Calculated properties

Formula	Symmetry	System	Method	Remark	Maximum zone-center phonon frequency (no LO-TO splitting) [cm-1]	observed
Al2AsSb	P3m1	+2% uniaxial strain along [1-100], other dimensions held	DFT (LDA)	without LO-TO splitting	359	-
Al$_3$NPAs	P3m1	-	DFT-r2SCAN	without LO-TO splitting	694	-
Fe2Co3Ni3	P-4m2	-	PET-OMat-S (machine-learned potential)	without LO-TO splitting	275	-
In2PAs	P-4m2	+2.4% biaxial strain in the (001) plane	GFN1-xTB (tight binding)	without LO-TO splitting	319	-
GePb$_2$	P$\bar{3}$m1	-	PET-OMat-S (machine-learned potential)	without LO-TO splitting	164	-
CaCuSi	P-62m	-	DFT-PBEsol	without LO-TO splitting	350	-
calcium zirconium titanium oxide Ca$_2$ZrTiO$_6$	Amm2	cell parameters taken from Pb$_2$ZrTiO$_6$	DFT-PBEsol	without LO-TO splitting	752	-
GeSi$_7$	Pm	+1.2% uniaxial strain parallel to [001]	DFT-r2SCAN	without LO-TO splitting	504	-
rhombohedral GaLaO3	R-3c	+1.2% biaxial strain in the (0001) plane	PET-MAD-S 1.6+D3(BJ) (machine-learned potential)	without LO-TO splitting	692	-
Si	P6$_3$/mmc	-	DFT-PBE	without LO-TO splitting	250	Si (Fd-3m): highest zone-centre phonon 520 cm⁻¹ (Raman scattering)
Ti4GeC3	P-43m	-	PET-MAD-S 1.6 (machine-learned potential)	without LO-TO splitting	611	-
Sr-Cd-Al compound Sr$_5$Cd$_4$Al	P4/mmm	-	SevenNet-l3i5 (machine-learned potential)	without LO-TO splitting	130	-
cubic perovskite PbTiO$_3$	-	12 GPa	DFT-PBEsol	without LO-TO splitting	568	PbTiO3 (tetragonal, P4mm) at ambient pressure: highest zone-centre phonon 794 cm⁻¹ (single crystal, A1(LO3) mode, Raman)
Y3Sc2GaN6	P3m1	-	PET-OMat-S (machine-learned potential)	without LO-TO splitting	595	-
yttrium indium nitride Y$_2$In$_3$N$_5$	R$\bar{3}$m	-	PET-OMat-S+D3(BJ) (machine-learned potential)	without LO-TO splitting	565	-
CsAsBr$_4$	Cmmm	-	DFT-PBEsol	without LO-TO splitting	202	-
TiSiC$_2$	P6$_3$mc	-1.5% uniaxial strain parallel to [1$\bar{1}$00]	SevenNet-l3i5 (machine-learned potential)	without LO-TO splitting	789	-
ZrTiN2Br2	Pmm2	-	DFT (LDA)	without LO-TO splitting	704	-
BN	Fmm2	-	rev-vdW-DF2	without LO-TO splitting	1342	BN (hexagonal, AA' stacking, P63/mmc): highest zone-centre phonon 1366 cm⁻¹ (Raman spectroscopy)
half-Heusler ZrPtGe	-	cell parameters taken from TiPtGe	DFT-PBE	without LO-TO splitting	247	-
Li-Bi compound Li$_3$Bi	Fm$\bar{3}$m	cell parameters taken from Li$_3$Zn	DFT-PBE	without LO-TO splitting	368	-
SbAlP$_2$	R3m	-	DFT-PBEsol	without LO-TO splitting	479	-
Ba2Sc2MnO6	I4/mmm	-	PET-OMat-S (machine-learned potential)	without LO-TO splitting	726	-
rubidium platinum fluoride Rb$_2$PtF$_6$	P$\bar{3}$m1	[11$\bar{2}$0]–[1$\bar{1}$00] shear strain: +1.5%	DFT-r2SCAN	without LO-TO splitting	586	-